trigonal AlAs₄Ga₃ (P3m1); GFN1-xTB (tight binding); V/N: 23.4 Å3/atom
rhombohedral BInP₂ (R3m); PBEsol+D3(BJ); V/N: 17.3 Å3/atom
wurtzite BP (P6₃mc), -3% uniaxial strain along [11-20]; PBE; V/N: 11.5 Å3/atom [experiment: unstrained BP (F-43m): volume 11.77 Å³/atom (diffraction)]
8H-CSi, -1% biaxial strain in the (0001) plane; GFN1-xTB (tight binding); V/N: 11.1 Å3/atom [experiment: unstrained CSi (8-layer polytype, P63mc): volume 10.34 Å³/atom (diffraction)]